1. CaAg (#63): PBEsol crystallographic density Dx 4.742 g/cc, mean nearest-neighbour distance 2.972 angstrom, unit-cell parameter a 4.092 angstrom, unit cell dimension b 11.21 angstrom, cell length c 4.518 angstrom, average Ca-site bond length (7 nearest neighbors) 3.155 angstrom; vs experimental value: a = 4.052, b = 11.447, c = 4.644 Å (single crystal, single-crystal X-ray diffraction, on the paper's own axes)
2. MgGeSbAsO8 (#8): HSE06 crystallographic density Dx 4.861 g/cc, mean nearest-neighbour distance 1.785 angstrom, unit-cell parameter a 8.160 angstrom, unit cell dimension b 5.495 angstrom, cell length c 6.429 angstrom, ∠(a, c) of the conventional cell 91.93 degrees
3. Cu2NiGeS4 (I-4): r2SCAN crystallographic density Dx 4.574 g/cc, mean nearest-neighbour distance 2.222 angstrom, unit-cell parameter a 5.167 angstrom, cell length c 10.52 angstrom, average Ni-site bond length (4 nearest neighbors) 2.194 angstrom
4. La4O (#221), -2.4% biaxial strain in the (110) plane: r2SCAN crystallographic density Dx 6.976 g/cc, mean nearest-neighbour distance 2.768 angstrom, shortest center-to-vertex distance in the O coordination polyhedron 2.537 angstrom, longest O bond length in the first coordination shell 2.590 angstrom, lattice strain Δd/d0 of the (110) planes 1.665 %
5. titanium (#229): PBEsol crystallographic density Dx 4.806 g/cc, mean nearest-neighbour distance 2.780 angstrom, unit-cell parameter a 3.210 angstrom, average Ti-site bond length (8 nearest neighbors) 2.780 angstrom; vs experimental value: density = 4.4 g/cm³ (β, bcc, high-temperature phase), a = 3.307 Å (beta, bcc (W type), above 900 C)
6. ScAgSiSn (#47): r2SCAN crystallographic density Dx 6.487 g/cc, mean nearest-neighbour distance 2.872 angstrom, unit-cell parameter a 4.046 angstrom, unit cell dimension b 4.078 angstrom, cell length c 4.649 angstrom, average Si-site bond length (12 nearest neighbors) 3.015 angstrom
7. Nb3IrPd2 (#123): r2SCAN crystallographic density Dx 11.81 g/cc, mean nearest-neighbour distance 2.797 angstrom, unit-cell parameter a 2.819 angstrom, cell length c 12.10 angstrom, average Pd-site bond length (12 nearest neighbors) 2.851 angstrom
8. TaReMoP3 (#8): r2SCAN crystallographic density Dx 10.50 g/cc, mean nearest-neighbour distance 2.440 angstrom, unit-cell parameter a 8.543 angstrom, unit cell dimension b 3.247 angstrom, cell length c 6.483 angstrom, ∠(a, c) of the conventional cell 102.1 degrees
9. ordered Zr0.5Ti0.5Se2 (#2): PBEsol crystallographic density Dx 5.950 g/cc, mean nearest-neighbour distance 2.587 angstrom, unit-cell parameter a 6.464 angstrom, unit cell dimension b 6.469 angstrom, cell length c 7.143 angstrom, mean Zr–neighbor distance (7 nearest neighbors) 2.733 angstrom
10. Ni3Ga2Ge (#164): r2SCAN crystallographic density Dx 8.895 g/cc, mean nearest-neighbour distance 2.482 angstrom, unit-cell parameter a 4.087 angstrom, cell length c 5.009 angstrom, average Ge-site bond length (8 nearest neighbors) 2.487 angstrom
11. Ba2AuO2Br (#166): r2SCAN crystallographic density Dx 5.964 g/cc, mean nearest-neighbour distance 2.437 angstrom, unit-cell parameter a 4.338 angstrom, cell length c 29.91 angstrom, average Au-site bond length (2 nearest neighbors) 2.006 angstrom
12. Ti7Ir (#200): r2SCAN crystallographic density Dx 6.703 g/cc, mean nearest-neighbour distance 2.578 angstrom, unit-cell parameter a 5.074 angstrom, Ti-site bond distance averaged over the first neighbor shell 2.936 angstrom
13. K2MgGeSe2S2 (#5): r2SCAN crystallographic density Dx 3.218 g/cc, mean nearest-neighbour distance 2.561 angstrom, unit-cell parameter a 10.21 angstrom, unit cell dimension b 7.929 angstrom, cell length c 6.534 angstrom, ∠(a, c) of the conventional cell 129.2 degrees
14. PtSeBr2 (#11): r2SCAN+rVV10 crystallographic density Dx 7.023 g/cc, mean nearest-neighbour distance 2.457 angstrom, unit-cell parameter a 7.519 angstrom, unit cell dimension b 3.623 angstrom, cell length c 7.711 angstrom, ∠(a, c) of the conventional cell 102.4 degrees
15. PtIr3 (#65): r2SCAN crystallographic density Dx 22.15 g/cc, mean nearest-neighbour distance 2.728 angstrom, unit-cell parameter a 5.456 angstrom, unit cell dimension b 7.723 angstrom, cell length c 2.746 angstrom, average Ir-site bond length (12 nearest neighbors) 2.735 angstrom
16. LiIr2Ge2 (#139): PBEsol crystallographic density Dx 10.55 g/cc, mean nearest-neighbour distance 2.567 angstrom, unit-cell parameter a 4.088 angstrom, cell length c 10.11 angstrom, average Li-site bond length (16 nearest neighbors) 3.195 angstrom